With GGA-PBE, we obtain for B2 TiRu (space group Pm-3m, #221) (under an applied pressure of 2 GPa) a density of states within about 0.2 eV of the Fermi level of 0.267 states/eV per atom and a mean Fermi velocity of 6.632 10⁵ m/s.
Calculations on zircon (ZrSiO4) ((001) plane strained biaxially by +1.5%) with LDA yield a calculated smallest direct gap of 4.587 eV.
With r²SCAN, we obtain for Ag2CuSn (space group P3m1, #156) (under an applied pressure of 4 GPa) a volume of 17.4 Å³/atom.
With r²SCAN, we obtain for Ta2NbV3N6 (space group P-6, #174) ((0001) plane strained biaxially by +2%) (remark: doubtful: the average over energy may be far from the value at the Fermi level itself, and can even change the other way) a density of states within about 0.4 eV of the Fermi level of 0.216 states/eV per atom.
With GGA-PBE, we obtain for NdSH (space group P4/nmm, #129) a calculated band gap of 0.00 eV.
Calculations on B2 CoFe (space group Pm-3m) with GGA-PBE yield a volume of 11.6 Å³/atom. As measured, it has a volume of 11.66 Å³/atom (diffraction).
Calculations on 8H-SiC (space group P63mc) (+1.5% uniaxial strain along [11-20], other dimensions held) with HSE06 yield a calculated band gap of 2.57 eV. As measured, unstrained SiC (8H, P63mc) has a band gap of 2.86 eV (indirect, exciton gap).
With PBE0, we obtain for h-ScN a calculated band gap of 2.19 eV. When ScN (Fm-3m) is measured, the band gap is 0.9 eV.